Simulation summary

According to r2SCAN, tetragonal Al4As5Ga [I-4] has a cell length a of 8.975 angstrom, a unit-cell parameter c of 5.676 angstrom, a ρ of 4.011 g/cm³ and a mean NN distance of 2.457 angstrom.
At the r2SCAN level, tetragonal Sb2ScTi2Zr [I4mm] shows a cell length a of 4.000 angstrom, a unit-cell parameter c of 15.54 angstrom, a ρ of 6.351 g/cm³ and a mean NN distance of 2.868 angstrom.
At the r2SCAN level, tetragonal CsNa2SbSe4 [I-42m] shows a cell length a of 7.693 angstrom, a unit-cell parameter c of 9.179 angstrom, a ρ of 3.770 g/cm³, a mean NN distance of 2.748 angstrom and an avg. NN distance (Se) of 2.488 angstrom.
At the r2SCAN level, KIF6 [R-3] (remark: doubtful: two programs disagree under PBEsol) shows a cell length a of 7.553 angstrom and a unit-cell parameter c of 7.583 angstrom.
At the r²SCAN+D3(BJ) level, trigonal Br6VZr [P-31m] shows a cell length a of 6.630 angstrom, a unit-cell parameter c of 6.350 angstrom, a ρ of 4.271 g/cm³, a mean NN distance of 2.615 angstrom, a minimum first-shell distance around Zr of 2.637 angstrom and a distance from zirconium to the furthest atom in its first coordination sphere of 2.637 angstrom.
According to r2SCAN, hexagonal Fe3GaSi2 [P6/mmm] has a cell length a of 4.915 angstrom, a unit-cell parameter c of 3.870 angstrom, a ρ of 6.017 g/cm³, a mean NN distance of 2.409 angstrom, a minimum first-shell distance around Si of 2.400 angstrom and a distance from silicon to the furthest atom in its first coordination sphere of 2.400 angstrom.
At the r2SCAN level, tetragonal BrISr [P4/nmm] shows a cell length a of 5.026 angstrom, a unit-cell parameter c of 8.349 angstrom, a ρ of 4.637 g/cm³, a mean NN distance of 3.223 angstrom and an avg. distance from Sr to its 9 NNs of 3.438 angstrom.
According to PBEsol, monoclinic Au4Cr [C2/m] (+4.5% biaxial strain in the (001) plane) has a cell length a of 9.476 angstrom, a lattice constant b of 4.156 angstrom, a unit-cell parameter c of 6.536 angstrom, a ρ of 16.41 g/cm³, a mean NN distance of 2.786 angstrom and a minimum first-shell distance around Cr of 2.779 angstrom.
According to r2SCAN, V6PtNi [Pm-3] has a cell length a of 4.715 angstrom, a ρ of 8.861 g/cm³ and a mean NN distance of 2.390 angstrom.
At the r2SCAN level, half-Heusler PtSbY (-0.75% uniaxial strain along [111]) shows a cell length a of 6.578 angstrom, a ρ of 9.470 g/cm³, a mean NN distance of 2.833 angstrom, a minimum first-shell distance around Y of 2.840 angstrom, a distance from yttrium to the furthest atom in its first coordination sphere of 2.851 angstrom and a mean strain normal to the load axis of 0.217 %. Experiment gives unstrained PtSbY (F-43m) a = 6.516 Å (diffraction).
According to r²SCAN+D3(BJ), Ti2Nb2SeS [Imma] has a cell length a of 4.698 angstrom, a lattice constant b of 4.706 angstrom, a unit-cell parameter c of 19.02 angstrom, a ρ of 6.203 g/cm³, a mean NN distance of 2.565 angstrom and a minimum first-shell distance around Nb of 2.578 angstrom.
According to r2SCAN, tetragonal O4SnZr [I-4m2] has a cell length a of 3.973 angstrom, a unit-cell parameter c of 10.73 angstrom, a ρ of 5.369 g/cm³, a mean NN distance of 2.060 angstrom, a minimum first-shell distance around Zr of 2.070 angstrom and a distance from zirconium to the furthest atom in its first coordination sphere of 2.174 angstrom.